First-principles data

formula & symmetry & case & functional & remark & computed bandgap [eV] & observed \\
\hline
wurtzite cadmium sulphide & - & uniaxial ε_[1-100] = +1%, ε$_{⊥}$ = 0 & mBEEF & - & 1.86 & unstrained CdS (wurtzite, P63mc): band gap 2.5 eV (bulk) \\
rhombohedral AgK$_{2}$Fr$_{3}$SbP & #160 & - & r2SCAN & - & 1.14 & - \\
tetragonal intermetallic Mn$_{4}$Co$_{3}$Pt & #123 & using the Mn$_{4}$Co$_{3}$Ni cell parameters & HSE06 & - & 0.00 & - \\
CoPtPdNi5 & P4/mmm & +1% uniaxial strain along [110], other dimensions held & PBEsol & - & 0.00 & - \\
triclinic C$_{5}$H$_{6}$N$_{2}$S$_{5}$ & #2 & - & GW (G0W0 from r2SCAN) & - & 2.78 & - \\
orthorhombic Co$_{2}$RuGeSi$_{2}$ & #38 & +2% axial strain in the [001] direction & r2SCAN & - & 0.00 & - \\
orthorhombic scandia (Sc$_{2}$O$_{3}$) & #61 & - & HSE06 & - & 5.72 & Sc2O3 (cubic, Ia-3): band gap 6.0 eV \\
orthorhombic intermetallic Ti$_{5}$Ga & #65 & - & HSE06 & - & 0.00 & - \\
chalcopyrite zinc silicon phosphide & - & +0.8% (001) biaxial strain & HSE06 & - & 1.92 & unstrained ZnSiP2 (I-42d): band gap 2.07 eV (experimental pseudodirect gap quoted from Landolt-Börnstein) \\
Ba2MnB2O6 & C2/m & spins alternating (010) planes & HSE06 & - & 4.82 & - \\
Sr2Ir4InGe3 & P-4m2 & - & HSE06 & - & 0.00 & - \\
C4H10N2O4 & P212121 & - & DD-RSH-CAM & - & 9.68 & optical gap 5.1 eV (single crystal, UV-vis absorbance and diffuse reflectance edge) \\
Ti6C3S2 & C2/m & +1% biaxial strain in the (100) plane & r2SCAN & - & 0.00 & - \\
monoclinic intermetallic Pt$_{3}$Ag$_{7}$ & #12 & +1.5% (001) biaxial strain & v2-sregTM & - & 0.00 & - \\
rhombohedral Mn$_{3}$WO$_{6}$ (manganese tungsten oxide) & #148 & uniaxial ε_[11-20] = -1.5%, ε$_{⊥}$ = 0 & TASK & not the ground state & 1.52 & - \\
orthorhombic Zr$_{3}$Bi$_{2}$As (zirconium bismuth arsenide) & #63 & - & r2SCAN & - & 0.00 & - \\